First-principles data

Crystal & Symmetry & System & observed & Theory & Remark & Volume per atom [A^3/atom] \\
\hline
Sn$_2$SrAs$_2$ & R-3m, No. 166 & (0001) in-plane biaxial strain of -1.6% & unstrained Sn2SrAs2 (R-3m): volume = 27.27 Å³/atom (diffraction) & GGA-PBEsol & - & 26.7 \\
Al$_2$NP & R3m, No. 160 & (11-20) in-plane biaxial strain of -1% & - & GGA-PBEsol & - & 14.8 \\
ZnPbSe$_2$ & P3m1, No. 156 & - & - & optB86b-vdW & - & 29.8 \\
SnSSe & C2 & - & - & GGA-PBEsol & - & 24.8 \\
Zn$_4$MgS$_5$ & R3m, No. 160 & - & - & PET-OMat-S (machine-learned potential) & - & 20.8 \\
Mg$_2$AuNi & P4/mmm, No. 123 & (110) in-plane biaxial strain of +0.5% & - & PET-OMAD-S (machine-learned potential) & doubtful: it relaxed to a cell whose proportions differ from the given one's by over 8% & 15.5 \\
caesium calcium bromide (CsCaBr$_3$) & P6$_3$/mmc, No. 194 & - & - & r²SCAN & - & 38.0 \\
GeSi2O6 & C222 & - & - & DFT-LDA & - & 14.2 \\